DFT results

spinel mercury chromium selenide by OFR2 -> spin moment of chromium 2.80 μ_B [lab value: ordered moment 3 μB (for Cr, 2 K, saturation magnetization per Cr ion)]
C15 ZrCr2 [Fd-3m] by r2SCAN meta-GGA -> spin moment of chromium 2.65 μ_B
spinel mercury chromium sulfide by rev-vdW-DF2 -> spin moment of chromium 2.70 μ_B [lab value: ordered moment 2.7 μB (for Cr, 1.5 K, neutron powder diffraction)]
zincochromite (zinc chromite), on the r2SCAN+U structure by PBEsol with its own U and V -> spin moment of chromium 2.49 μ_B
orthorhombic chromium monoboride by r2SCAN+rVV10 -> spin moment of chromium 0.56 μ_B
Cr5Ge3 [I4/mcm] by r2SCAN0 -> spin moment of chromium 3.71 μ_B
kosmochlor (NaCrSi2O6) by rev-vdW-DF2 -> spin moment of chromium 2.35 μ_B [lab value: ordered moment 2.3 μB (for Cr)]
Ca3Cr2Si3O12 [Ia-3d, cubic] by HSE06+D3 -> spin moment of chromium 2.46 μ_B
K3Cr2P3S12 [P2_1/c, monoclinic] by vdW-DF2 -> spin moment of chromium 2.69 μ_B
FeSi-type chromium monosilicide by r2SCAN0 -> spin moment of chromium 3.23 μ_B
A15 trichromium silicide by MS2 -> spin moment of chromium 0.00 μ_B
chromium tetraphosphide [C2/c, monoclinic] by LAK -> spin moment of chromium 2.11 μ_B
CrAs [Pnma] by r2SCAN meta-GGA -> spin moment of chromium 2.83 μ_B, spin moment of arsenic 0.00 μ_B [lab value: ordered moment 1.67 μB (MnP type, for Cr, double helix)]
Cr3B4 [Immm, orthorhombic] by BEEF-vdW -> spin moment of chromium 0.00 μ_B
orthorhombic samarium chromite by BEEF-vdW (remark: 4f moments left out) -> spin moment of chromium 2.33 μ_B
tongbaite (chrome carbide) by optB88-vdW -> spin moment of chromium 0.00 μ_B, spin moment of carbon 0.00 μ_B
Sc3CrO6 [R-3, rhombohedral] by r2SCAN+D3 -> spin moment of chromium 2.42 μ_B
hexagonal chromium monohydride [P6_3/mmc, hexagonal] by HSE06 hybrid DFT -> spin moment of chromium 3.10 μ_B
delafossite PdCrO2 by vdW-DF3-opt2 -> spin moment of chromium 2.17 μ_B [lab value: ordered moment 2.2 μB (for Cr, at 2 K, by neutron diffraction, on a single crystal)]
Sr3Cr2O8 [R-3m, rhombohedral] by revPBE+D3 -> spin moment of chromium 0.73 μ_B
monoclinic chromium(II) sulfide by BLYP -> spin moment of chromium 3.19 μ_B [lab value: ordered moment 3.4 μB (for Cr, 77 K)]
Cr23C6 [Fm-3m, cubic] by optB88-vdW -> spin moment of chromium 0.00 μ_B
α-chromia by rVV10 -> spin moment of chromium 2.21 μ_B [lab value: ordered moment 2.76 μB (for Cr, extrapolated to 0 K)]
dichromium nitride [P-31m, trigonal] by AM05 -> spin moment of chromium 0.00 μ_B
marcasite-type chromium diantimonide by B3LYP -> spin moment of chromium 3.37 μ_B [lab value: ordered moment 1.9 μB (orthorhombic marcasite, for Cr, neutron diffraction)]
spinel cadmium chromium selenide [Fd-3m, cubic] by BEEF-vdW -> spin moment of chromium 2.97 μ_B
chromium aluminum carbide MAX phase [P6_3/mmc, hexagonal] by revPBE+D3 -> spin moment of chromium 0.49 μ_B, spin moment of carbon 0.02 μ_B
chromium(III) oxychloride [Pmmn, orthorhombic] by RPBE (remark: it relaxed far from the starting structure) -> spin moment of chromium 2.46 μ_B
spinel ZnCr2Se4 by DFT-LDA -> spin moment of chromium 2.59 μ_B [lab value: ordered moment 3 μB (for Cr, 4.2 K)]
rhombohedral chromium tribromide by PBE+U -> spin moment of chromium 3.04 μ_B [lab value: ordered moment 2.74 μB (for Cr, extrapolated to 0 K, by neutron diffraction, on a powder)]
chromium(III) sulfate [R-3, rhombohedral] by revPBE -> spin moment of chromium 2.42 μ_B
A15 Cr3Ga [Pm-3n] by DFT-LDA -> spin moment of chromium 0.00 μ_B